Computed values

Within DFT-PBEsol, a Pt atom occupying a Cr lattice site in spinel CdCr2S4 [Fd-3m] (12.5% Pt) is found to have an a-axis lattice constant of 10.15 angstrom, an average nearest-neighbor distance at the 6-coordinate dopant site of 2.417 angstrom and a change in cell volume per atom of 0.188 %.

Within DFT-r2SCAN, an Au atom occupying a Pd lattice site in Heusler LiPd2Ge (1 in 16) is found to have a substitutional energy of 0.75 eV.

Within DFT-r2SCAN, Co [Fm-3m] is found to have a density of states within about 0.2 eV of the Fermi energy of 0.659 states/eV per atom, a ⟨vF⟩ of 5.420 10⁵ m/s, a degree of spin polarisation around EF of -60.40 % and a maximum atom-resolved spin moment of 1.974 Bohr magnetons. In the lab, Co (cubic close-packed (fcc), nanocrystalline, Fm-3m) shows an ordered moment of 1.8 μB (film, 21.6 nm, for Co, 300 K, SQUID magnetometry).

WSTe [R3m] was studied in HSE06@PBE, where its calculated min. direct gap equals 1.976 eV.

A neutral Co vacancy (next to 8 Al, 1 Co and 1 Rh) in RhPtCo3Al10 [Pm] (30-atom cell, from the pure elements) was studied in MACE-MPA-0 (machine-learned potential), where its energy of formation equals 1.72 eV.

Cu(111) [Fm-3m] (12.6 Å film) was studied in DFT-PBE, where its E_surf equals 1.27 J m-2. Experiment gives Cu (Fm-3m) a mean surface energy of 1.67 J/m².

Within DFT-PBEsol, MoP(11-20) [P-6m2] (6.4 Å film) is found to have a work function φ of 4.61 eV.

Within DFT-r2SCAN, the (010) surface of Pb3Cd2Se5 [C2/m] (9.0 Å film) is found to have an average nearest-neighbor distance of 2.835 angstrom, a slab thickness between the outermost nuclei of 6.189 angstrom and a shortest interatomic distance d_min of 2.752 angstrom.